First-principles data

At the ωB97X level, CdI2-type silicon(IV) sulfide (+1% uniaxial strain along [11-20], other dimensions held) shows a calculated minimum vertical band gap of 7.539 eV.
According to optB86b-vdW, tetradymite-type Bi2Te2Se (R-3m) (+1.5% uniaxial strain along [1-100]) (remark: doubtful: the gap is so narrow that the bands may be crossed or inverted) has a calculated minimum vertical band gap of 0.055 eV. As measured, unstrained Bi2Te2Se (kawazulite, rhombohedral tetradymite-type, R-3m) has a band gap of 0.3 eV (single crystal, 295 K, infrared reflectance with Kramers-Kronig analysis).
According to DFT (PBEsol), monoclinic LuO2 (C2/m, No. 12) has a θD^el of 408.5 K.
According to DFT-LDA, trigonal CsCdBiBr6 (P312, No. 149) has a me* of 0.90 mₑ.
At the PET-MAD-S 1.6 (machine-learned potential) level, monoclinic Al4AsSbBi2 (P2/m, No. 10) shows a cell volume per atom of 23.4 Å3/atom.
According to DFT (PBEsol), tetragonal Zn3S2Te (I-4m2, No. 119) (-1% uniaxial strain along [001]) has a cell volume per atom of 21.9 Å3/atom.
At the DD-PBE0+SOC level, In2Al2PSb3 (Pmm2) shows a calculated energy band gap of 0.64 eV.
According to MACE-MPA-0 (machine-learned potential), TiVP (Pmmn) (remark: doubtful) has a cell volume per atom of 13.2 Å3/atom.
At the DFT (PBEsol) level, triclinic K2InBiI4Br2 (P1, No. 1) shows a longitudinal sound velocity vl (polycrystalline) of 2.184 km/s, a speed of sound (shear waves, polycrystal) of 1.026 km/s and a θD^el of 98.55 K.
According to DFT-LDA, monoclinic Ga4Ge4Te3S (Pm, No. 6) has a formation energy from the elements of -0.26 eV/atom.
According to r²SCAN+SOC, rhombohedral Si5C2Ge3 (R3m, No. 160) (at 8 GPa) has a cell volume per atom of 15.4 Å3/atom.
According to SevenNet-0 (machine-learned potential), trigonal In3NAs2 (P3m1, No. 156) has a cell volume per atom of 24.6 Å3/atom.
According to r2SCAN meta-GGA, FeB-type HfSi (Pnma) has a bulk modulus B of 162 GPa.
According to MACE-MPA-0+D3(BJ) (machine-learned potential), orthorhombic CsLiCu2Br4 (I222, No. 23) has a softest optical mode frequency at q = 0 (negative if unstable) of 17.51 cm^-1.
At the HSE06 hybrid DFT level, monoclinic ScAlN2 (Cm, No. 8) (on the lattice of ScGaN2) shows a calculated energy band gap of 3.81 eV.
According to r2SCAN meta-GGA, orthorhombic BaSi2 (Pnma) (+0.8% biaxial strain in the (010) plane) (remark: doubtful) has a static dielectric constant of 17.4.